Simulation summary

crystal & symmetry & system & method & remark & result & lab value \\
\hline
CuAgS$_6$ & #12 & - & BEEF-vdW & doubtful: it includes the strain energy of another functional's geometry & formation energy -0.02 eV/atom & - \\
Tl$_4$Sc$_2$InLuSe$_8$ & #12 & at 2 GPa & SevenNet-l3i5 (machine-learned potential) & - & mean atomic volume 26.3 Å³/atom & - \\
POI$_3$ & #31 & - & r2SCAN+D3(BJ) & - & harmonic average of the effective mass of holes over crystal directions 1.100 m0 & - \\
SnSi5C3Ge3 & P3m1 & - & PET-MAD-S 1.6 (machine-learned potential) & without LO-TO splitting & maximum zone-center phonon frequency (no LO-TO splitting) 824 cm-1 & - \\
V3FeCo4 & I4/mmm & at 7.5 GPa & DFT (PBEsol) & - & mean density of states in a window of roughly ±0.4 eV centred on E$_F$ 1.080 states/eV per atom; highest spin magnetic moment among all atomic sites 1.038 μB & - \\
TiHfAsB & #186 & on the lattice of HfTiAsP & DFT (r2SCAN) & - & bulk elastic modulus 92 GPa & - \\
NbRuCoIr & F-43m & - & DFT (r2SCAN) & - & mean density of states in a window of roughly ±0.2 eV centred on E$_F$ 0.921 states/eV per atom; average electron speed at the Fermi level 3.394 10⁵ m/s; spin polarization ratio near the Fermi energy -31.85 %; highest spin magnetic moment among all atomic sites 1.738 μB & - \\
Zr$_2$Mo$_2$S$_5$Te$_3$ & #156 & on the lattice of Mo2W2S5Te3 & rVV10 & - & net magnetization 0.04 Bohr magnetons per atom & - \\
Al$_2$Au$_2$Y & #139 & - & PET-MAD-S 1.6 (machine-learned potential) & - & G$_{Hill}$ 29.35 GPa; Young's modulus (Voigt–Reuss–Hill average) 80.65 GPa; C11 138.7 GPa; C12 72.26 GPa; C13 102.2 GPa; C33 140.7 GPa & - \\
AlPdGd & #62 & - & PET-OMat-S (machine-learned potential) & without LO-TO splitting & maximum zone-center phonon frequency (no LO-TO splitting) 258 cm-1 & - \\
Sn$_4$CuPd & #123 & -0.75% uniaxial strain along [001] & DFT (r2SCAN) & - & theoretical band-gap energy 0.00 eV & - \\
InZnCsCl$_6$ & #149 & - & PBEsol+D3 & - & theoretical minimum direct band gap 3.714 eV & - \\
Pd5Co2SiGe3 & P3m1 & - & MACE-MPA-0 (machine-learned potential) & - & formation energy -0.27 eV/atom & - \\
Mg$_3$Au$_2$Y$_3$ & #189 & on the lattice of Y3Au2Ag3 & DFT (r2SCAN) & - & mean density of states in a window of roughly ±0.2 eV centred on E$_F$ 0.891 states/eV per atom & - \\
Sn$_2$Rh$_3$CoSc$_2$ & #69 & +1.5% uniaxial strain along [100] & PET-OMat-S (machine-learned potential) & - & mean atomic volume 16.6 Å³/atom & - \\
Sc2Au2Zn3 & C2/m & -2.4% biaxial strain in the (100) plane & PET-OMAD-S (machine-learned potential) & - & strain energy E$_s$ 8.944 meV per atom; ⟨σ$_∥$⟩ (tension positive) -3.590 GPa & - \\
COSe & #160 & - & HSE06+D3 & - & bulk elastic modulus 4 GPa & - \\
ZnCdPbSe$_3$ & #156 & - & DFT (r2SCAN) & - & CBM effective mass 0.58 m0 & - \\
Sr$_6$TeS$_4$Se & #12 & at 0.5 GPa & SCAN & doubtful & CBM effective mass 0.41 m0 & - \\
Ta$_3$Hf$_3$Si$_4$ & #38 & -1% uniaxial strain along [100] & PET-OMAD-S (machine-learned potential) & - & strain energy E$_s$ 0.903 meV per atom; uniaxial stress σ (positive in tension) -1.773 GPa & - \\
Al$_2$In$_4$SbAs$_5$ & #156 & - & GAM & - & C44 22.46 GPa; Poisson's ratio (Hill) 0.245; Vickers hardness H$_V$ from an empirical formula 3.929 GPa; aggregate compressional wave velocity V$_P$ 4.051 km s⁻¹; polycrystalline shear wave velocity 2.353 km s⁻¹; Θ$_D$ (elastic) 250.9 K & - \\
TaOBr$_3$ & #39 & - & r2SCAN+D3(BJ) & - & mean atomic volume 32.6 Å³/atom & - \\
B1 YN & - & -0.8% biaxial strain in the (110) plane & DFT (r2SCAN) & - & mean atomic volume 14.5 Å³/atom & unstrained YN (Fm-3m): volume = 14.65 Å³/atom (diffraction) \\
In$_4$Cu & #229 & - & hybrid DFT (HSE06) & - & formation energy 0.06 eV/atom & - \\